Computed values

[PBEsol] ordered PbS0.2Se0.8 in I4/m, #87, (110) facet, 13.6 Å film: electron affinity = 3.84 eV
[HSE06] Cd4Hg2S3Se3 in Pmm2, #25, neutral cadmium vacancy (VCd) (site 4 of 4), 24-atom cell: calculated widest gap near the Fermi level = 1.320 eV, calculated gap between filled and empty levels = 0.000 eV
[r2SCAN-L] GeTaTi in I4/mmm, #139, niobium incorporated on the tantalum sublattice (NbTa), 1 in 10 (remark: doubtful: it includes the strain energy of another functional's geometry): substitution energy = -0.19 eV
[r²SCAN] Ge4Pd2Sc3 in C2/m, #12, neutral scandium vacancy (VSc) (13-fold site), 27-atom cell, from the pure elements: formation energy = 3.35 eV
[HSE06] Ba2MnS3 in Pnma, #62 (remark: not the ground state): calculated widest gap near the Fermi level = 2.543 eV, calculated gap between filled and empty levels = 2.543 eV, largest spin moment on one atom = 4.399 μB; vs measured: ordered moment = 3.38 μB (orthorhombic Pnma, single crystal, for Mn, 4 K, single-crystal neutron diffraction)
[PBEsol] hexagonal yttrium indium oxide in P6_3cm, #185, arsenic incorporated on the indium sublattice (AsIn), 1 in 6: substitution energy = 1.94 eV
[r²SCAN] Cu2NiO3 in Pmmn, (100) surface, 3.9 Å film (remark: not the ground state): mean distance to the nearest neighbour = 1.874 Å, distance between the film's outermost nuclei = 2.214 Å, shortest distance between two atoms = 1.834 Å
[r2SCAN+SOC] Rh4SbZn3 in I4/mmm, #139, neutral zinc on the antimony site (ZnSb), 32-atom cell: density of states within about 0.4 eV of the Fermi level = 0.305 states/eV per atom
[LDA] Pt6Ni5Si in Cmmm, (010) surface, 11.5 Å film (remark: doubtful: it includes the strain energy of another functional's geometry): surface energy = 2.81 J/m2
[PBEsol] Co3Ge2Zn2 in R-3m, #166, (0001) facet, 12.9 Å film: surface energy = 1.52 J/m2
[AM05] NiO3Pt in R-3, #148, (11-20) facet, 5.1 Å film (remark: not the ground state; doubtful: it includes the strain energy of another functional's geometry): surface energy = 1.30 J/m2
[r2SCAN+SOC] NTaV in P3m1, #156, molybdenum incorporated on the tantalum sublattice (Mo_{Ta}), 1 in 9: substitution energy = 0.96 eV
[HSE06] Ca2Ga4SnZn3 in C222, #21, indium incorporated on the zinc sublattice (InZn) (8-fold site), 1 in 9: density of states within about 0.4 eV of the Fermi level = 0.207 states/eV per atom
[HSE06] InN2STi4 in P-6m2, #187, cadmium incorporated on the indium sublattice (CdIn), 1 in 4: density of states within about 0.4 eV of the Fermi level = 0.369 states/eV per atom
[HSE06] Ag2Cu3 in I4/mmm: calculated band gap = 0.00 eV
[rVV10] Bi3Te2Se2 in C2/m (remark: doubtful: it includes the strain energy of another functional's geometry): formation energy = -0.23 eV/atom
[PBEsol] ordered Cd0.5Hg0.25Zn0.25Te in P-42m, #111, neutral tellurium self-interstitial (Te_{i}), 32-atom cell: calculated widest gap near the Fermi level = 0.209 eV, calculated gap between filled and empty levels = 0.209 eV
[PBEsol] CaYIr in F-43m: calculated band gap = 0.00 eV
[PBEsol] AgPt4Zn5 in P4/mmm, #123, neutral silver vacancy (VAg), 40-atom cell: density of states within about 0.4 eV of the Fermi level = 0.240 states/eV per atom
[HSE06] AgCu5P in P4/mmm, #123: density of states within about 0.4 eV of the Fermi level = 0.197 states/eV per atom
[r²SCAN] AsSc3Te in P2_1/m, #11: density of states within about 0.2 eV of the Fermi level = 0.751 states/eV per atom
[optB88-vdW] Ca2LaO6Ta in R-3, #148, zirconium incorporated on the tantalum sublattice (ZrTa), 1 in 7 (remark: doubtful: it includes the strain energy of another functional's geometry): substitution energy = 1.54 eV
[PBEsol] hexagonal Re2U: density of states within about 0.4 eV of the Fermi level = 1.737 states/eV per atom
[TASK] CoCrMnSi in F-43m, #216, (110) facet, 7.9 Å film: density of states within about 0.2 eV of the Fermi level = 0.368 states/eV per atom, spin polarisation near the Fermi level = 27.42 %, largest spin moment on one atom = 3.864 μB
[WC] MgP2Zn2 in P-3m1, #164: mean electron effective mass = 0.20 m_e
[N12] ZrSiO4 in I41/amd, B substituting for Si, 1 in 8: calculated widest gap near the Fermi level = 4.364 eV, calculated gap between filled and empty levels = 0.216 eV; vs measured: undoped ZrSiO4 (body-centred tetragonal, I41/amd): band gap = 6.5 eV (approximate experimental value)
[r²SCAN] Ba8Ga2Zn in P-1, #2, neutral gallium vacancy (VGa), 33-atom cell, from the pure elements: formation energy = 1.50 eV
[r2SCAN+D3(BJ)-ATM] AuPdZr4 in P4/mmm, #123, (110) facet, 9.3 Å film: work function = 3.70 eV
[PET-OMat-S (machine-learned potential)] CuNb5 in P4/mmm, #123, (110) facet, 4.7 Å film: surface energy = 2.04 J/m2
[rev-vdW-DF2] rhombohedral indium monoselenide, sheet, 2 layers: electron affinity = 4.93 eV; vs measured: InSe (layered, R3m): electron affinity = 4.45 eV (few layers)
[HSE06] Al2Nb2Ti3 in R-3m, #166, (0001) facet, 13.3 Å film (remark: doubtful: it includes the strain energy of another functional's geometry): surface energy = 2.53 J/m2
[PBEsol] ZrTiB4 in P6/mmm, (11-20) surface, 9.3 Å film: surface energy = 4.06 J/m2